compound; space group; case; theory; result; experiment
RuCo; R-3m, no. 166; at 9 GPa; vdW-DF2; "average DOS within approximately ±0.2 eV of the Fermi level 1.358 states/eV per atom; mean Fermi velocity ⟨v_F⟩ 4.140 10⁵ m/s"; -
CaIn; Pm-3m; on the lattice of CaLi; PBEsol; "average DOS within approximately ±0.2 eV of the Fermi level 0.525 states/eV per atom; mean Fermi velocity ⟨v_F⟩ 8.657 10⁵ m/s; Voigt–Reuss–Hill shear modulus 15.41 GPa; E_Hill 37.76 GPa; C11 31.82 GPa; C12 18.41 GPa"; -
α-arsenic telluride; C2/m, no. 12; (100) biaxial strain, ε = -0.8%; HSE06+D3; "first-shell Te bond distance (max.) 3.274 angstrom; (100) out-of-plane strain 0.453 %"; -
CdTa; Cmme, no. 67; -; WC; "average DOS within approximately ±0.2 eV of the Fermi level 0.515 states/eV per atom; mean Fermi velocity ⟨v_F⟩ 4.962 10⁵ m/s"; -
Al4InP2Sb3; Imm2; +0.75% uniaxial strain along [001]; r2SCAN; average electron effective mass 0.40 m0; -
V2HfSiC4; P3m1, no. 156; at 8 GPa; HSE06; average DOS within approximately ±0.2 eV of the Fermi level 0.255 states/eV per atom; -
ZrSc2MgO; P4/mmm, no. 123; -; MACE-MPA-0 (machine-learned potential); K_0 102 GPa; -
WTa3B3; R3m, no. 160; at 3 GPa; PBEsol; volume 12.5 Å³ per atom; -
CsMnCl3 (cesium manganese chloride); Pm-3m, no. 221; -; PBE0; calculated energy band gap 6.21 eV; -
AlNiMg2; P6_3/mmc, no. 194; uniaxial strain ∥ [1-100]: -1.5%; AM05; average DOS within approximately ±0.2 eV of the Fermi level 0.327 states/eV per atom; -
Zn2CdMgO4; Pmm2, no. 25; -; MACE-MPA-0 (machine-learned potential); K_0 108 GPa; -
zircon-type yttrium orthovanadate; -; -; HSE06; volume 13.3 Å³ per atom; volume = 13.28 Å³/atom (diffraction)